Calculated properties

At the PBE+D3(BJ) level, W3VS8 (No. 187) shows a ρ_calc of 6.929 g/cc, a mean NN distance of 2.390 Å, an a of 3.150 Å, a length of lattice vector c of 23.95 Å and an average V-site bond length (6 nearest neighbors) of 2.343 Å.
According to PBE, Pt2PdTiSi4 (No. 6) has a ρ_calc of 8.849 g/cc, a mean NN distance of 2.471 Å, an a of 5.594 Å, a b-axis lattice constant of 3.525 Å, a length of lattice vector c of 6.250 Å and a lattice parameter β (conventional cell) of 90.25 deg.
According to r2SCAN, Zr3SiO8 (P-43m) (+1.2% uniaxial strain along [110]) has a ρ_calc of 5.578 g/cc, a mean NN distance of 1.903 Å, a distance from zirconium to the closest atom in its first coordination shell of 2.064 Å, a distance from Zr to its farthest first-shell neighbor of 2.081 Å and a strain averaged over the two transverse directions of -0.396 %.
According to PBEsol, Fe2PtCo (No. 139) has a ρ_calc of 12.51 g/cc, a mean NN distance of 2.577 Å, an a of 3.656 Å, a length of lattice vector c of 7.262 Å and an average Co-site bond length (12 nearest neighbors) of 2.580 Å.
According to PBE, ilmenite-type ZnTiO3 has a ρ_calc of 5.014 g/cc, a mean NN distance of 1.916 Å, an a of 5.126 Å, a length of lattice vector c of 14.08 Å and an average Zn-site bond length (6 nearest neighbors) of 2.157 Å. When it is measured, the density is 5.16 g/cm³ and a = 5.08, c = 13.933 Å (ilmenite).
At the PBE+D3(BJ) level, CaBr2 (No. 164) shows a ρ_calc of 3.458 g/cc, a mean NN distance of 2.897 Å, an a of 4.218 Å, a length of lattice vector c of 6.231 Å and a shortest distance between calcium and a neighbouring atom of 2.897 Å. Experimentally, CaBr2 (Pnnm) has a density of 3.353 g/cm³ (given as specific gravity).
At the PBEsol level, Cs2WI6 (No. 225) shows a ρ_calc of 5.668 g/cc, a mean NN distance of 3.005 Å, an a of 11.24 Å and an average W-site bond length (6 nearest neighbors) of 2.728 Å. Experimentally, it has a = 11.424 Å (single crystal, 296 K, single-crystal X-ray diffraction).
At the PBEsol level, IrCuAl (No. 156) shows a ρ_calc of 11.69 g/cc, a mean NN distance of 2.537 Å, an a of 2.760 Å, a length of lattice vector c of 6.088 Å and an average Ir-site bond length (12 nearest neighbors) of 2.682 Å.
At the LDA level, HfW2VN2 (No. 99) shows a ρ_calc of 14.79 g/cc, a mean NN distance of 2.119 Å, an a of 3.062 Å, a length of lattice vector c of 7.489 Å and an average distance from the V site to the atoms in its nearest-neighbour shell of 1.977 Å.
At the PBEsol level, hcp Fe shows a ρ_calc of 9.450 g/cc, a mean NN distance of 2.378 Å, an a of 2.429 Å, a length of lattice vector c of 3.840 Å and an average Fe-site bond length (12 nearest neighbors) of 2.404 Å. Measurements on Fe (α, Im-3m) find a density of 7.87 g/cm³.
At the PBE level, Bi2ScFeO6 (No. 146) shows a ρ_calc of 7.520 g/cc, a mean NN distance of 2.071 Å, an a of 5.712 Å, a length of lattice vector c of 14.41 Å and an average Sc-site bond length (6 nearest neighbors) of 2.140 Å.
According to r2SCAN, vacancy-ordered double perovskite Cs2SnCl6 (+0.75% biaxial strain in the (001) plane) has a ρ_calc of 3.443 g/cc, a mean NN distance of 2.731 Å, a distance from chlorine to the closest atom in its first coordination shell of 2.451 Å, a distance from Cl to its farthest first-shell neighbor of 2.456 Å and an ε⊥ (normal to the (001) plane) of -0.738 %.
At the PBEsol level, ordered Zr0.25Hf0.75Si0.5Ge0.5 (No. 25) shows a ρ_calc of 9.620 g/cc, a mean NN distance of 2.716 Å, an a of 3.894 Å, a b-axis lattice constant of 7.553 Å, a length of lattice vector c of 4.860 Å and an average Hf-site bond length (12 nearest neighbors) of 2.969 Å.
At the PBE level, InNi2BiSb2 (No. 160) shows a ρ_calc of 8.452 g/cc, a mean NN distance of 2.675 Å, an a of 4.311 Å, a length of lattice vector c of 25.08 Å and an average distance from the Ni site to the atoms in its nearest-neighbour shell of 2.748 Å.
According to rev-vdW-DF2, PdSe2 (Pa-3) (-1.2% uniaxial strain along [001]) has a ρ_calc of 7.289 g/cc, a mean NN distance of 2.503 Å, a distance from palladium to the closest atom in its first coordination shell of 2.581 Å, a distance from Pd to its farthest first-shell neighbor of 2.616 Å and a strain averaged over the two transverse directions of 0.505 %. Experimentally, unstrained PdSe2 (distorted pyrite-type orthorhombic, Pbca) has a density of 6.77 g/cm³.
At the PBEsol level, In3AlP2Bi2 (R3m) shows a ρ_calc of 5.940 g/cc, a mean NN distance of 2.644 Å, an a of 4.334 Å, a length of lattice vector c of 43.89 Å and an average Bi-site bond length (4 nearest neighbors) of 2.814 Å.